orthorhombic SnSiGe₂ (C222), neutral Sn-on-Ge antisite defect (site 1 of 2), simulation box of 24 atoms / hybrid DFT (HSE06) / computed largest gap near EF: 0.798 eV / computed electronic gap between occupied and empty levels: 0.798 eV
monoclinic GaAl₅P₄As₂ (Cm), Sb on the P site (site 4 of 4), 1 in every 12 substituted / DFT-PBEsol / computed largest gap near EF: 1.286 eV / computed electronic gap between occupied and empty levels: 1.286 eV
monoclinic LaCuS₂ (P2₁/c) / r2SCAN+D3(BJ)-ATM / computed largest gap near EF: 1.534 eV / computed electronic gap between occupied and empty levels: 1.534 eV
Cs3CdH5 (I4/mcm) / hybrid DFT (HSE06) / computed largest gap near EF: 3.644 eV / computed electronic gap between occupied and empty levels: 3.644 eV
alpha-Zn₃V₂O₈, Ca on the vanadium site, 1 in every 4 substituted / DFT-PBEsol (remark: doubtful: the moment doesn't fit the electron count, so bands are partly filled on this k-mesh) / computed largest gap near EF: 2.074 eV / computed electronic gap between occupied and empty levels: 0.000 eV [lab value: undoped Zn3V2O8 (Cmce): band gap = 2.96 eV (powder, UV-vis absorption edge with integrating sphere)]
tetragonal Ga₂Se₂Te (I4₁md), Zr on the Ga site, 1 in every 12 substituted / hybrid DFT (HSE06) / computed largest gap near EF: 1.636 eV / computed electronic gap between occupied and empty levels: 0.000 eV / net spin magnetization integrated over the cell: 1 μB / largest on-site spin moment: 0.558 μB
chalcopyrite MgGeAs₂, W on the Mg site, 1 in every 10 substituted / HISS / computed largest gap near EF: 1.063 eV / computed electronic gap between occupied and empty levels: 1.063 eV
monoclinic GaAl₃Sb₄ (Cc), Ti on the Al site (site 1 of 3), 1 in every 12 substituted / DFT (r2SCAN) (remark: doubtful) / computed largest gap near EF: 0.390 eV / computed electronic gap between occupied and empty levels: 0.390 eV
rhombohedral CdB₂GeO₆ (R3̄), Be on the B site, 1 in every 8 substituted / vdW-DF-cx / computed largest gap near EF: 3.420 eV / computed electronic gap between occupied and empty levels: 0.000 eV
monoclinic Y₂VO₅ (C2/c), N on the O site (site 2 of 5), 1 in every 20 substituted / r2SCAN+D3(BJ) (remark: doubtful) / computed largest gap near EF: 2.421 eV
Mg2CdZnO4 (Cm) / hybrid DFT (HSE06) / computed largest gap near EF: 2.765 eV / computed electronic gap between occupied and empty levels: 2.765 eV
Pb4SnSe2Te3 (C2/m), I substituting for Te (site 2 of 2), 1 in 9 / hybrid DFT (HSE06) / computed largest gap near EF: 0.643 eV / computed electronic gap between occupied and empty levels: 0.000 eV
monoclinic Ag₂GeTe₃ (Cc), Si on the Ge site, 1 in every 6 substituted / hybrid DFT (HSE06) / computed largest gap near EF: 0.448 eV / computed electronic gap between occupied and empty levels: 0.448 eV [lab value: undoped Ag2GeTe3 (phase not stated): band gap = 0.25 eV (thermal gap, transport)]
rhombohedral Cd₅Zn₂Te₇ (R3m), Se on the Te site (site 5 of 7), 1 in every 21 substituted / hybrid DFT (HSE06) / computed largest gap near EF: 1.505 eV / computed electronic gap between occupied and empty levels: 1.505 eV
monoclinic CsAlTe₂ (C2/c), P on the Te site, 1 in every 24 substituted / PBE0-1/3 (remark: doubtful) / computed largest gap near EF: 2.542 eV
MgHg3Zn2S6 (Cm) / r2SCAN+D3(BJ) / computed largest gap near EF: 1.132 eV / computed electronic gap between occupied and empty levels: 1.132 eV
K2BaCuN6O12 (Fmmm), neutral K vacancy, 44-atom cell / hybrid DFT (HSE06) (remark: doubtful) / computed largest gap near EF: 1.694 eV
trigonal BaCa₂MgSi₂O₈ (P3̄), S on the O site (4-fold site), dopant: S, 12.5% / DFT-PBEsol / computed largest gap near EF: 4.295 eV / computed electronic gap between occupied and empty levels: 4.295 eV
tetragonal LaLuCu₂O₂Se₂ (P4mm), neutral La vacancy, simulation box of 32 atoms / hybrid DFT (HSE06) / computed largest gap near EF: 1.935 eV / computed electronic gap between occupied and empty levels: 0.000 eV
monoclinic Cd₃O₂S (Cc), Au on the Cd site (next to 3 O), 1 in every 18 substituted / evGW0@r2SCAN (remark: doubtful: the k-mesh, or the interpolation on it, may be too coarse) / computed largest gap near EF: 0.592 eV / computed electronic gap between occupied and empty levels: 0.592 eV
monoclinic Ga₅PAs₃Sb (Cm), S on the Sb site, 1 in every 5 substituted / hybrid DFT (HSE06) / computed largest gap near EF: 1.165 eV / computed electronic gap between occupied and empty levels: 0.000 eV
Bi2Si3O9 (P63/m), Ir substituting for Si, 1 in 6 / hybrid DFT (HSE06) / computed largest gap near EF: 2.390 eV / computed electronic gap between occupied and empty levels: 2.390 eV / net spin magnetization integrated over the cell: 1 μB / largest on-site spin moment: 0.462 μB
rhombohedral MgZn₃S₂Se₂ (R3m) / PBE0 / computed largest gap near EF: 3.330 eV / computed electronic gap between occupied and empty levels: 3.330 eV
orthorhombic Ta₂NbVO₁₀ (Amm2) / hybrid DFT (HSE06) / computed largest gap near EF: 3.480 eV / computed electronic gap between occupied and empty levels: 3.480 eV
monoclinic Pt₄S₃Se₄Te (Cm) / hybrid DFT (HSE06) / computed largest gap near EF: 0.276 eV / computed electronic gap between occupied and empty levels: 0.276 eV
Bi4V2O11 (P-1), Mg substituting for Bi (site 2 of 2), 1 in 8 / DD-RSH-CAM / computed largest gap near EF: 2.120 eV / computed electronic gap between occupied and empty levels: 1.889 eV / net spin magnetization integrated over the cell: 1 μB / largest on-site spin moment: 0.200 μB
kyanite (Al₂SiO₅), Mn on the Al site (site 4 of 4), 1 in every 8 substituted / hybrid DFT (HSE06) / computed largest gap near EF: 3.187 eV / computed electronic gap between occupied and empty levels: 3.187 eV / net spin magnetization integrated over the cell: 4 μB / largest on-site spin moment: 3.479 μB [lab value: undoped Al2SiO5 (kyanite, P-1): band gap = 9.4 eV (300 K, normal-incidence specular reflectance)]
ferroelectric LiNbO₃ (R3c), P on the O site, 1 in every 24 substituted / hybrid DFT (HSE06) (remark: doubtful) / computed largest gap near EF: 1.702 eV [lab value: undoped LiNbO3 (R3c): optical gap = 3.78 eV]
rhombohedral BaSrSe₂O₈ (R3̄), N on the O site (4-fold site), dopant: N, 12.5% / DD-RSH-CAM (remark: doubtful) / computed largest gap near EF: 5.335 eV
breyite (CaSiO₃) (P1̄), Bi on the Si site (site 1 of 3), 1 in every 6 substituted / DFT (LDA) / computed largest gap near EF: 3.735 eV / computed electronic gap between occupied and empty levels: 0.175 eV
epsilon-InSe (P-6m2), Re substituting for In (site 2 of 2), 1 in 16 / HSE06+D3(BJ) (remark: doubtful: the moment doesn't fit the electron count, so bands are partly filled on this k-mesh) / computed largest gap near EF: 0.576 eV / computed electronic gap between occupied and empty levels: 0.000 eV / net spin magnetization integrated over the cell: 1.5 μB / largest on-site spin moment: 0.947 μB [lab value: undoped InSe (P-6m2): band gap = 1.31 eV (4 K, near-band-edge photoluminescence peak)]
stannite-type Cu₂CdSnS₄ / hybrid DFT (HSE06) / computed largest gap near EF: 1.121 eV / computed electronic gap between occupied and empty levels: 1.121 eV [lab value: band gap = 1.45 eV]